[r2SCAN meta-GGA] orthorhombic ZnPtSr (Pnma), (010) surface plane, 8.9-Å-thick slab: surface energy γ = 0.93 J/m²
[DD-PBE0] MgVO3 (Cmcm): largest local spin magnetic moment μ_spin = 1.023 μ_B
[r2SCAN meta-GGA] tetragonal PdIrLa₂ (P4/mmm), (110) surface plane, 10.1-Å-thick slab: surface energy γ = 0.75 J/m²
[r2SCAN+D3(BJ)] Hf3TiS4Se4 (Cm), sheet, 1 layer: formation energy from the elements = -1.55 eV/atom
[DFT (PBEsol)] Ta2Nb4C3 (Cm), W substituting for Nb (site 4 of 4), 1 in 12: N(E) within ~0.4 eV of E_F = 0.410 states/eV per atom
[HSE06 hybrid DFT] orthorhombic Co₂TaB₄ (Immm), (001) surface plane, 6.2-Å-thick slab: N(E) within ~0.2 eV of E_F = 0.465 states/eV per atom
[B1WC] orthorhombic Ga₅In₃Sb₈ (Pmm2) (remark: doubtful: differences from other cells or methods may come from unequal k-meshes, smearings or other settings): theoretical largest energy gap near the Fermi level = 0.560 eV, theoretical energy gap between occupied and unoccupied states = 0.560 eV
[DFT (PBEsol)] trigonal ZnCdBa₂O₂S₂ (P3m1): mean atomic volume = 22.0 Å³/atom
[r2SCAN+rVV10] orthorhombic LaBaSi₂ (Cmcm), (100) surface plane, 11.4-Å-thick slab: theoretical bandgap = 0.00 eV
[r2SCAN meta-GGA] In₂Zn₂S₅, two-dimensional (2D) nanosheet: lattice parameter along the a axis = 3.869 Å, thickness d from the bottommost to the topmost atom = 12.65 Å
[r2SCAN meta-GGA] SrNiSi (P4/nmm), neutral Ni interstitial, 24-atom cell: N(E) within ~0.4 eV of E_F = 0.598 states/eV per atom
[PET-OMAD-S+D3(BJ) (machine-learned potential)] triclinic Sn₂Au₃AgS₄Te₂ (P1): formation energy from the elements = -0.08 eV/atom
[DFT (PBEsol)] tetragonal Au₅Pt₄ (I4/mmm): lowest zone-center optical phonon frequency (negative if imaginary) = 79.45 cm^-1
[SG4] orthorhombic HgCaSrAs₂ (Cmc2₁), (010) surface plane, 17.0-Å-thick slab: ionisation energy = 2.55 eV
[DFT-LDA] Zr2N (P-3m1), (10-10) surface, 11.3 Å film: theoretical bandgap = 0.00 eV
[DFT-LDA] tetragonal aluminium sulphide (Al₂S₃) (I4₁md), neutral aluminum vacancy (VAl), 40 atoms/cell: total spin magnetic moment of the cell = 1 μ_B, largest local spin magnetic moment μ_spin = 0.237 μ_B
[r2SCAN+D3(BJ)-ATM] Rh3Cu7 (C2/m), (110) surface, 14.1 Å film: surface energy γ = 2.31 J/m²
[r2SCAN meta-GGA] trigonal AlIn₃N₃P (P3m1): lattice parameter along the a axis = 3.560 Å, c-axis lattice parameter = 11.93 Å
[HSE06 hybrid DFT] monoclinic SnPb₄S₄Se (Cm): formation energy from the elements = -0.53 eV/atom
[TPSSh] Ta2VO6 (C2/m), neutral V vacancy, 36-atom cell (remark: doubtful): theoretical largest energy gap near the Fermi level = 1.788 eV
[DFT (PBEsol)] monoclinic NiV₂Si₂ (C2/m): N(E) within ~0.4 eV of E_F = 0.664 states/eV per atom
[HSE06 hybrid DFT] Ti3Nb2C4 (C2/m), (001) surface, 13.1 Å film: theoretical bandgap = 0.00 eV
[DFT (PBEsol)] tetragonal Ta₂TiSi₂ (P4/mbm), germanium-on-silicon substitution (GeSi), 1/12 substitution: N(E) within ~0.4 eV of E_F = 0.363 states/eV per atom
[DFT (PBEsol)] GaTi₂Ge₃, (010) thin film, ca. 11 Å thick, in the ordered crystal's own setting, outermost Ti sites occupied by Hf: nearest-neighbor distance averaged over all atoms = 2.616 Å, thickness d from the bottommost to the topmost atom = 9.596 Å, separation between a replacement atom and the closest atom in the rest of the thin film = 2.666 Å
[vdW-DF3-opt1] orthorhombic GaCd₃ (Cmcm): theoretical bandgap = 0.00 eV
[SCAN+rVV10] rhombohedral Ga₃InP₂Sb₂ (R3m), neutral antimony vacancy (VSb) (next to 1 Ga and 3 In), 32 atoms per supercell, pure elements as reference (remark: doubtful: it includes the strain energy of another functional's geometry): formation energy = 1.13 eV
[SCAN] trigonal lead metaantimonate (PbSb₂O₆) (P3̄1m): mean atomic volume = 14.6 Å³/atom; vs observed: volume = 14.54 Å³/atom (diffraction)
[HISS] Sr5AgZn4 (P4/mmm), (101) surface, 7.5 Å film: work function = 3.01 eV
[r2SCAN+D3(BJ)-ATM] hexagonal V₃NbTa₂N₆ (P6̄), neutral vanadium vacancy (Vac_V) (3-fold site), 36 atoms per supercell, pure elements as reference: formation energy = 4.41 eV
[DFT (PBEsol)] triclinic VAg₂AsO₆ (P1̄), hafnium-on-vanadium substitution (Hf_V), 1/4 substitution: total spin magnetic moment of the cell = 1 μ_B, largest local spin magnetic moment μ_spin = 0.214 μ_B
[DFT-LDA] GaAlP2 (R-3m), (0001) surface, 12.9 Å film (remark: doubtful: it includes the strain energy of another functional's geometry): surface energy γ = 1.54 J/m²
[DFT-LDA] orthorhombic VMo₃Te₈ (Pmm2), neutral native vanadium interstitial, 24 atoms/cell: N(E) within ~0.4 eV of E_F = 0.393 states/eV per atom, total spin magnetic moment of the cell = 0.000 μ_B, largest local spin magnetic moment μ_spin = 0.000 μ_B